GeMgN₂ (P6̄m2); HSE06+D3(BJ); calculated band gap: 0.0 eV; vs measured: GeMgN2 (Pna21): band gap 4.28 eV (film, optical transmittance)
Al₃As₂Sb (I4̄m2), under uniaxial strain of +0.75% in the [001] direction; AM05; calculated band gap: 1.1 eV
AsBrCd₂ (R3m), lattice parameters set to Cd₂AsI values; PBE0; calculated band gap: 0.2 eV
AlN₆Sc₂Y₃ (Cm); r2SCAN; calculated band gap: 0.7 eV
BrKO₃ (R3m); GW (G₀W₀@PBE); calculated band gap: 6.2 eV
SSe₃W₂ (C2/m), +3% (100) biaxial strain; vdW-DF-cx; calculated band gap: 0.5 eV
K2MnF4 (I4/mmm); PBEsol; calculated band gap: 2.1 eV
B₄P₃Sb (P4̄3m), +2% (110) biaxial strain; GFN1-xTB (tight binding); calculated band gap: 1.4 eV
Ag₃F₈H₄Li (R3̄m); PBEsol; calculated band gap: 1.7 eV
F₃La (Pnma); HSE06@PBE; calculated band gap: 10.3 eV; vs measured: F3La (P-3c1): optical gap 10.1 eV (295 K, synchrotron VUV absorption edge)
GaP; PBE0@PBE; calculated band gap: 3.0 eV; vs measured: band gap 2.25 eV (p-type)
MgO₃Zn₂ (Imm2), under uniaxial strain of +2% in the [010] direction, other dimensions fixed; PBE; calculated band gap: 1.4 eV; vs measured: MgO3Zn2 (alloy, P63mc): band gap 3.99 eV (film, optical transmission)
AgBO2 (P21/c); HSE06; calculated band gap: 2.7 eV
Nb₄S₃Se₅ (P3m1), (0001) plane strained biaxially by +3%, remaining dimensions unchanged; PBE; calculated band gap: 0.0 eV
GeSb2Te4 (I-4m2); r2SCAN; calculated band gap: 0.0 eV
As₄Cd₂GeSi (I4̄); B3LYP; calculated band gap: 1.1 eV